Calculated properties

At the HISS level, tetragonal SrTiPt₂Ga (I4̄m2) shows a computed energy band gap of 0.00 eV.
At the DFT (PBEsol) level, Sc2MgO4 (R3m) shows a computed energy band gap of 2.93 eV.
According to rSCAN, orthorhombic GePtO₄ (Cmmm) has a computed energy band gap of 0.00 eV.
In experiments on unstrained Mg2Si (Fm-3m), the band gap is 0.77 eV (extrapolated to 0 K). At the r²SCAN0 level, cubic Mg₂Si (Fm3̄m) (-2% isotropic strain within the (111) plane) shows a computed energy band gap of 1.22 eV.